{"compound": "Li2PdO2", "space_group": "Immm", "method": "GGA-PBEsol", "remark": "doubtful", "directionally averaged hole effective mass (harmonic mean) [m₀]": 2.235}
{"compound": "niobium metal", "system": "-3% uniaxial strain along [110]", "method": "r²SCAN", "V/N [A^3/atom]": 18.0, "experimental value": "unstrained Nb (Im-3m): volume = 17.98 Å³/atom (diffraction)"}
{"compound": "Zr2CN", "space_group": "P4/mmm", "method": "PET-OMAD-S (machine-learned potential)", "GH [GPa]": 152.6, "Young's modulus E in the Hill approximation [GPa]": 375.1, "highest Gamma-point phonon wavenumber of the calculated cell [cm^-1]": 557.2, "E_mix (ref. ZrC and ZrN, both Fm-3m) [meV atom⁻¹]": -58.72, "Poisson's ratio (Voigt–Reuss–Hill average)": 0.229, "isotropic aggregate VP [km s⁻¹]": 7.835}
{"compound": "LiCo2Ge", "space_group": "Fm-3m", "method": "SCAN", "enthalpy of formation [eV/atom]": -0.19}
{"compound": "Ga3AlAs4", "space_group": "P-4m2", "method": "HSE06@PBE", "calculated lowest direct bandgap [eV]": 1.574, "experimental value": "Ga0.75Al0.25As (alloy, F-43m): band gap = 1.81 eV (film, 300 K, direct, reflectivity)"}
{"compound": "TiWN2", "space_group": "P-6m2", "method": "GGA-PBEsol", "enthalpy of formation [eV/atom]": -1.22}
{"compound": "full-Heusler LiPd2Ge", "system": "-3% uniaxial strain along [001], other dimensions held", "method": "GGA-PBEsol", "calculated energy band gap [eV]": 0.00, "experimental value": "unstrained LiPd2Ge (Fm-3m): band gap = 0 eV (a metal, no gap)"}
{"compound": "hexagonal lanthanum oxysulphide", "system": "+3% biaxial strain in the (0001) plane", "method": "GGA-PBE", "electron band mass [m₀]": 1.05}